Computed values

r2SCAN+rVV10 run on ordered La3GeSe1.5S0.5 [C2/m] finished: plasma frequency = 3.26 eV, rms electron group velocity at EF = 5.97 ×10⁵ m/s, ρλ = 28.4 ×10⁻¹⁶ Ω m², minimum plasma frequency = 3.19 eV, largest principal plasma frequency = 3.35 eV, resistivity × MFP along the best axis = 27.2 ×10⁻¹⁶ Ω m²
r2SCAN run on LiCa2MnH6 [Fm-3m] finished: highest-frequency H NQR line = 0.047 MHz
r2SCAN+rVV10 run on Ba3Ag4Bi4 [Immm] finished: average Bader volume of Ba = 28.0 Å3, average Bader volume of Ag = 23.9 Å3, average Bader volume of Bi = 36.7 Å3
r2SCAN run on MgCr2V2S8 [Imm2] finished: NN V–S separation = 2.28 Å, NN Mg–S separation = 2.38 Å, NN Cr–S separation = 2.40 Å
r2SCAN run on cubic carnegieite NaAlSiO4 finished: V/N = 14.1 Å^3/atom; vs measured: volume 14.30 Å³/atom (diffraction)
r2SCAN shifted to the HSE06 gap run on RaCrTeO6 [C2] finished: zero-frequency electronic refractive index = 1.92, clamped-ion dielectric permittivity ε(∞) = 3.68, refractive index n (λ = 589 nm) = 1.97, long-wavelength Δn = 0.124, birefringence value (Δn) at λ = 589 nm = 0.150, νd = 20
r2SCAN run on Pd3Au2Ga [Cmmm] finished: imaginary part of the interband dielectric function at 0.5 eV = 89, imaginary part of the interband dielectric function at 0.75 eV = 44, imaginary part of the interband dielectric function at 1 eV = 38, imaginary part of the interband dielectric function at 1.25 eV = 27, imaginary part of the interband dielectric function at 1.5 eV = 20, imaginary part of the interband dielectric function at 2 eV = 16
r2SCAN run on Hf2SnN MAX phase finished: electric field gradient (EFG) Vzz at nitrogen nuclei = -0.20 ×10²¹ V/m², η of the EFG at N = 0.00, N NQCC (absolute value) = 0.097 MHz, highest-frequency N NQR line = 0.073 MHz
r2SCAN+rVV10 run on C25H31O2Rh [P1] finished: ΔHf = -0.12 eV per atom
r2SCAN+U run on BaLaCuCoO5 [P4mm] finished: ΔE to next VB (same spin) = 0.52 eV
r2SCAN+rVV10 run on LaY2Bi3 [Immm] finished: plasma frequency = 1.77 eV, rms electron group velocity at EF = 6.07 ×10⁵ m/s, ρλ = 96.9 ×10⁻¹⁶ Ω m², minimum plasma frequency = 1.76 eV, largest principal plasma frequency = 1.79 eV, resistivity × MFP along the best axis = 94.7 ×10⁻¹⁶ Ω m²
r2SCAN+rVV10 shifted to the HSE06 gap run on Na4Er3TmSe8 [R-3m] (remark: 4f levels left out) finished: calculated E_onset − Eg = 1.01 eV, lowest photon energy with direct absorption coefficient α_dir ≥ 10 μm⁻¹ = 3.75 eV, α_direct at λ = 589 nm = 0.00 per μm, photovoltaic efficiency limit of a 0.5 μm film from direct optical transitions = 0.5 %
r2SCAN run on Ca2Cu5Au12 [R-3m] finished: average Bader volume of Ca = 14.2 Å3, average Bader volume of Cu = 12.2 Å3, average Bader volume of Au = 20.8 Å3
r2SCAN+U run on Na3NiPd3O8 [C2/m] finished: calculated lowest direct bandgap = 0.72 eV
r2SCAN run on Fe5B2P [I4/mcm] finished: ΔHf = -0.30 eV per atom
r2SCAN run on Ba2SrMoO6 [I4/m] finished: bandgap (r2SCAN, SOC not included) = 2.64 eV